DFT results

At the HISS level, CO2-III in Cmce (at 1 GPa) shows a calculated smallest direct gap of 10.02 eV and a hole mass (harmonic mean over directions) of 2.503 m_e.
According to r2SCAN, Sb3Ga2N5 in I-4m2 has a volume of 15.2 Å³/atom.
At the HSE06+D3 level, SiCl3 in R-3 shows a lattice constant a of 6.405 Å, a lattice constant c of 21.27 Å, a density of 1.773 g/cm³, a mean distance to the nearest neighbour of 2.028 Å, a shortest distance from Cl to its first shell of neighbours of 2.028 Å and a longest distance from Cl to its first shell of neighbours of 2.028 Å.
According to r2SCAN+D3(BJ), WReS2Se2 in P-6m2 has a density of 8.399 g/cm³, a mean distance to the nearest neighbour of 2.457 Å, a lattice constant a of 3.295 Å, a lattice constant c of 12.45 Å and a mean distance from the Re site to its 6 nearest neighbours of 2.385 Å.
At the r2SCAN level, PdCuAuIn in Pmmm (at 3 GPa) shows a density of states within about 0.2 eV of the Fermi level of 0.359 states/eV per atom and a mean Fermi velocity of 7.892 10⁵ m/s.
According to vdW-DF-C09, LaScPtPdZn4 in Amm2 (remark: doubtful: it includes the strain energy of another functional's geometry) has a formation energy of -0.60 eV/atom.
According to PET-OMAD-S (machine-learned potential), ScHfBi in I4/mmm has a formation energy of -0.47 eV/atom.
At the GAM level, Pd3Se4 in C2/m ([100] axis strained uniaxially by -1%) shows a density of states within about 0.2 eV of the Fermi level of 0.484 states/eV per atom.
According to LDA, bismuth oxyselenide (Bi2O2Se) in I4/mmm ([100] axis strained uniaxially by -0.75%) has a volume of 18.1 Å³/atom. In experiments on unstrained Bi2O2Se (I4/mmm), the volume is 18.49 Å³/atom (diffraction).
According to r2SCAN+D3(BJ), NbPt4Se8Te2 in P3m1 (at 1 gigapascals) has a change in volume of -3.000 %.
At the PBEsol level, Ca4SbS2Cl in I4/mmm shows an elastic Debye temperature of 351.6 K.
At the HSE06 level, CaSe2 in Pna21 shows a calculated smallest direct gap of 2.304 eV and a hole mass (harmonic mean over directions) of 0.482 m_e.
At the MACE-MPA-0 (machine-learned potential) level, ZnNiN in P4/mmm (using the MgNiN cell parameters) shows an elastic constant C11 of 177.2 GPa, an elastic constant C12 of 80.52 GPa, an elastic constant C13 of 62.06 GPa, an elastic constant C33 of 525.5 GPa and an elastic constant C44 of 7.10 GPa.
According to SevenNet-0 (machine-learned potential), BaIn in P-1 has a shear modulus (Hill average) of 7.82 GPa, a Young's modulus (Hill average) of 21.22 GPa, a Poisson's ratio (Hill average) of 0.356, a longitudinal speed of sound in a polycrystal of 2.576 km/s, a transverse speed of sound in a polycrystal of 1.217 km/s and an elastic Debye temperature of 119.6 K.
According to HSE06, cubic perovskite strontium ferrate(IV) in Pm-3m ((111) in-plane biaxial strain of +1%) has a net magnetic moment of 0.80 μB/atom. Experiment gives unstrained SrFeO3 (Pm-3m) a saturation moment per atom of 0.7 μB (in a saturating field, 4 K, pulsed-field magnetization along [111]).
At the rev-vdW-DF2 level, Ru2O2BrF3 in C2 shows a formation energy of -1.34 eV/atom.
At the PET-OMAD-S (machine-learned potential) level, wurtz-stannite Ag2CdSiS4 (remark: without LO-TO splitting) shows a highest zone-center phonon frequency of 511 cm-1.
According to PBEsol+DMFT, TaV2 in Cmmm (+1.6% uniaxial strain along [100]) has a largest lasting moment of a d shell in the paramagnet of 0.435 μB, a largest instantaneous moment of a d shell of 1.928 μB and a mass enhancement of the quasiparticles of 1.312.
At the PBEsol level, BaSrPbRuO6 in F-43m (remark: not the ground state) shows a volume of 14.4 Å³/atom.
According to vdW-DF2, RhCo6Pd in P-6m2 has a density of states within about 0.2 eV of the Fermi level of 0.795 states/eV per atom, a spin polarisation near the Fermi level of -61.44 % and a largest spin moment on one atom of 1.761 μB.
At the r2SCAN level, Pd3Sn in Fm-3m shows a volume of 16.1 Å³/atom. When Pd3Sn (Pm-3m) is measured, the volume is 15.71 Å³/atom (diffraction).
According to PBEsol, SrNbNO2 in Ima2 has a volume of 13.2 Å³/atom.
At the LAK level, CdHgSeTe in Pmm2 (+2% biaxial strain in the (010) plane) shows an energy relative to the unstrained cell of 5.456 meV/atom and a mean in-plane stress, positive in tension of 1.230 GPa.
At the r2SCAN+D3(BJ) level, NbPt2S4Se2 in C2/m (at 4.5 gigapascals) shows a calculated band gap of 0.00 eV.